| formula | space group | system | method | remark | result | observed |
|---|---|---|---|---|---|---|
| rubidium silver telluride RbAg₃Te₂ | P1̄ | spin-paired calculation | r2SCAN+rVV10 | - | volume 28 Å³/atom | RbAg3Te2 (C2/m): volume 28.47 Å³/atom (diffraction) |
| cadmium beryllium telluride Cd₄BeTe₅ | I4̄ | - | r2SCAN+rVV10 | - | mass density 5.75 g cm⁻³; formation energy with respect to competing phases 11 meV/atom; crystal binding energy relative to isolated atoms 2.67 eV/atom | - |
| orthorhombic perovskite LaGaO₃ | - | - | DFT-r2SCAN | - | calculated Kane parameter Ep for the transition across the lowest direct bandgap 2.29 eV | - |
| bismuth indium telluride BiIn₂Te₃ | Immm | pair: Bi In | PET-MAD, in a cluster expansion on structures that the potential relaxed and DFT didn't | - | cluster-expansion antisite content at 1000 K based on a machine-learning force field 66.7 %; E_ord (MLIP-CE) 3 meV/atom | - |
| chalcopyrite LiGaTe₂ | I4̄2d | - | DFT-HSE06 | - | calculated minimum direct energy gap 2.64 eV | band gap 2.31 eV (chalcopyrite) |
| ordered InSe₀.₇₅S₀.₂₅ | P6₃mc | - | G0W0@r2SCAN (with r2SCAN's spin-orbit coupling added) | - | calculated minimum direct band gap (G0W0+SOC) 1.51 eV; calculated difference between the direct and fundamental band gaps (G0W0+SOC) 0.00 eV | - |
| MnCu4Sn | F-43m | - | DFT-r2SCAN | - | ΔEf 0.0 eV/atom | - |
| calcium rhenium nitride CaReN₃ | C2/c | - | r2SCAN, averaged at 300 K, over all directions | - | average hole effective mass 3.17 m_e | - |
| barium molybdenum oxide Ba₃Mo₂O₉ | R3̄c | - | DFT-r2SCAN | - | incompressibility 77 GPa | - |
| beta-CdC₂O₄ | - | - | r2SCAN+rVV10 | - | volume 11 Å³/atom | volume 11.66 Å³/atom (293 K, diffraction) |
| magnesium zinc phosphide Mg₂ZnP₂ | P3m1 | start: r²SCAN, carriers: holes | G0W0@r2SCAN | - | G0W0 hole effective mass along the lightest direction 0.22 m_e; hole mass mh at the G_0W_0 level (max. over directions) 1.64 m_e; m*_DOS (holes, G0W0) 0.79 m_e; assured m*_DOS,h (G₀W₀) 0.79 m_e; Nv*K* (holes, G_0W_0) 1.9; assured Fermi surface complexity factor for holes from G0W0 1.9 | - |
| Mg₄TeSe₂S | Pmn2₁ | - | r2SCANh | - | ΔEf -1.4 eV/atom | - |
| Au2ZnAl2 | P-3m1 | - | DFT-r2SCAN | - | shear elastic modulus 31 GPa; elastic modulus 85 GPa | - |
| Ti-W compound Ti₃W₁₃ | Amm2 | (011) facet | DFT-r2SCAN | - | surface energy γ 3.6 J/m² | - |
| ordered Mg₁.₅Zn₀.₅Au | Cmmm | (131) facet | DFT-r2SCAN | - | surface energy γ 0.9 J/m² | - |
| NbMnCo4 | F-43m | - | r2SCAN+DMFT at 600 K with a fixed double counting, paramagnetic, from the conductivity under 0.5 eV | - | DMFT plasma frequency from the optical conductivity below 0.5 eV 4.76 eV | - |
| strontium indium oxide SrIn₂O₄ | Pnma | - | r2SCAN+rVV10 | - | maximum M2 (longitudinal acoustic mode) 1.66 10⁻¹⁵ s³/kg; maximum Brillouin figure of merit n⁷p²/(ρv) 34.4 10⁻⁹ m² s/kg; mean refractive index change per unit pressure -2.42 10⁻³ per GPa; maximum stress-optic coefficient 2.90 per TPa | - |
| CsNa₂Be₆(BO₃)₅ | C2 | - | DFT-r2SCAN | - | ΔEf -2.7 eV/atom | - |
| chromium vanadium molybdenum oxide CrVMoO₇ | P1̄ | - | Boltzmann equation in r2SCAN+U | - | off-diagonal share of the phonon thermal conductivity at 300 K (Hubbard-corrected r2SCAN) 18.2 %; mean phonon Γ/ω (r2SCAN+U, 300 K) 2.9 % | - |
| Cs2TlMgBr6 | Fm-3m | - | r2SCAN+rVV10 | - | mass density 4.72 g cm⁻³; crystal binding energy relative to isolated atoms 3.00 eV/atom; electronic DOS g(EF) 0.27 per eV per atom | - |
| vanadium carbide V₂C | P3̄m1 | - | DFT-r2SCAN | - | plasma energy ħω_p (r2SCAN) 2.75 eV; r2SCAN resistivity of a square wire of width 8 nm at 300 K 47.6 μΩ-cm; electrical resistivity due to phonon scattering at 77 K, calculated with Ziman's formula and the r2SCAN functional 1.88 μΩ-cm; electron transport lifetime τtr at 300 K (Drude model, r2SCAN) 26.9 fs; temperature coefficient of the phonon-limited resistivity at 300 K in r2SCAN 0.439 % per K; maximum-to-minimum directional resistivity ratio from the r²SCAN functional 1.21 | - |
| thallium palladium selenide TlPd₂Se₃ | P3̄m1 | - | DFT-HSE06 | - | calculated Eg 0.6 eV | - |
| HgZnTeS | R3m | - | r2SCAN+rVV10 | - | mass density 6.62 g cm⁻³; formation energy with respect to competing phases 153 meV/atom; crystal binding energy relative to isolated atoms 2.42 eV/atom | - |
| barium zinc antimonide Ba₂ZnSb₂ | Ibam | - | DFT-r2SCAN | - | volume 36 Å³/atom | volume 35.37 Å³/atom (200 K, diffraction) |
| Ba₄MgSi₂N₆ | Fddd | - | DFT-r2SCAN | - | ΔEf -1.2 eV/atom | - |
| Sn₂P₂Se₆ | Pc | - | r2SCAN+rVV10 | - | lattice thermal conductivity along the most conductive direction at 300 K (BTE, r2SCAN) 0.66 W/(m K) | - |
| Sc₂NCl₂ | P3̄m1 | - | r2SCAN, with a whole hole | - | absorption cross-section at the first N K-edge peak with a full core hole 2.293 Mb; position of the lowest-energy peak in the nitrogen K-edge X-ray absorption spectrum calculated with a full 1s core hole 398.99 eV; first-inflection energy of the nitrogen K absorption edge with a full 1s core hole 396.9 eV; photon energy of the most intense N 1s NEXAFS resonance with a full core hole 399.0 eV | - |
| Cs₂NaSbBr₆ | Fm3̄m | (311) facet | r2SCAN+rVV10 | - | surface energy γ 0.3 J/m² | - |
| lithium lutetium tungsten oxide LiLuW₂O₈ | P2/c | (111) facet | r2SCAN+rVV10 | - | surface energy γ 0.8 J/m² | - |
| NiTeO4 | P21/c | - | r2SCAN+U | without scattering by spins | BTE-calculated LTC along the a axis at 300 K using r2SCAN+U 15.88 W/(m K); lattice thermal conductivity along the b axis at 300 K (BTE, r2SCAN+U) 16.92 W/(m K); κL along c at 300 K (r2SCAN+U, phonon BTE) 24.33 W/(m K); r2SCAN+U Boltzmann-transport lattice thermal conductivity κl along the highest-κ direction at 300 K 25.91 W/(m K); directionally averaged isotopically pure lattice thermal conductivity κ_lat at 300 K from the Boltzmann transport equation with r²SCAN+U 20.08 W/(m K) | - |
| Al₂GeTe | P4̄m2 | - | HSEsol | - | ΔEf -0.3 eV/atom | - |
| rhenium nitride Re₃N | P6̄m2 | - | r2SCAN+rVV10 | - | incompressibility 425 GPa | bulk modulus 395 GPa (hexagonal, powder, experimental bulk modulus from cited work) |